Calculated properties

## Pt16BiSb in C2/m
HSE06 results
volume: 15.8 Å³/atom

## hcp Ru in P63/mmc
PBEsol+DMFT results
largest lasting moment of a d shell in the paramagnet: 0.065 μB
largest instantaneous moment of a d shell: 1.585 μB
mass enhancement of the quasiparticles: 1.186

## trigonal Sn7Pb7Si2 in P3m1
MS1 results
density of states within about 0.4 eV of the Fermi level: 0.217 states/eV per atom

## rhombohedral Ag2Zn3In3 in R32
LDA results
computed band gap: 0.00 eV

## Ni2CoIn2 in P3m1
LDA results
magnetic moment: 0.25 μB/atom

## orthorhombic Fe2CoNiGe8 in Immm, ε_biax = -1.6% in the (010) plane
PBEsol results
longest distance from Ni to its first shell of neighbours: 2.296 Å
strain normal to the (010) plane: 0.401 %

## monoclinic Ba4PbSeI2 in P2/m, (001) plane strained biaxially by -4.5%, remaining dimensions unchanged
WC results
energy relative to the unstrained cell: 30.95 meV/atom
mean in-plane stress, positive in tension: -2.988 GPa

## triclinic Au5LaS4 in P-1
HSE06 results
computed band gap: 1.65 eV

## Ni3Ag7 in C2/m
EAM (force field) results
remark: without LO-TO splitting
highest zone-center phonon: 199 cm-1

## Cu2Ni3Sn2 in C2/m, at 9 GPa
HSE12s results
density of states within about 0.2 eV of the Fermi level: 0.302 states/eV per atom

## PbGe3C2 in P3m1
HSE06 results
density of states within about 0.2 eV of the Fermi level: 0.097 states/eV per atom

## monoclinic Zr3W3C5 in Cm
PET-MAD-S 1.6 (machine-learned potential) results
volume: 12.6 Å³/atom

## rhombohedral PtHgF6 in R-3
r²SCAN results
electron effective mass: 2.03 m_e

## trigonal ordered Hg0.375Cd0.625S0.875Se0.125 in P3m1
PET-MAD-S 1.6 (machine-learned potential) results
bulk modulus: 57 GPa

## monoclinic Y5Mo2O12 in C2/m, -1.5% strain applied along the [100] axis
r²SCAN results
volume: 13.1 Å³/atom
lab value: unstrained Y5Mo2O12 (C2/m): volume 13.10 Å³/atom (diffraction)

## Sr3Ca3Zn2 in P2/m
r²SCAN results
density of states within about 0.4 eV of the Fermi level: 0.923 states/eV per atom
energy relative to the Pmma order: -1.573 meV/atom

## trigonal NaPdAu3C6N6 in P312, external pressure of 16 GPa
TPSS results
computed band gap: 0.00 eV

## BaRhSO6 in P312
PBEsol results
volume: 13.2 Å³/atom

## tetragonal AgPbSeF in P4/nmm
PBEsol results
elastic Debye temperature: 207.7 K

## tetragonal CdCuAs in I41md
PET-OMat-S (machine-learned potential) results
formation energy: 0.11 eV/atom

## PtPdLiGa in P4mm
r²SCAN results
volume: 13.6 Å³/atom

## tetragonal carbon dioxide (CO2) in P42/mnm, external pressure of 2 GPa
DD-r²SCANH results
computed smallest direct gap: 12.29 eV

## CoAu5Ga2Bi2 in P3m1
mBEEF results
remark: doubtful: it includes the strain energy of another functional's geometry
formation energy: -0.03 eV/atom

## SrY2S3 in P-3m1, started as P-3m1 (form 2)
rSCAN results
remark: doubtful: it includes the strain energy of another functional's geometry
formation energy: -2.33 eV/atom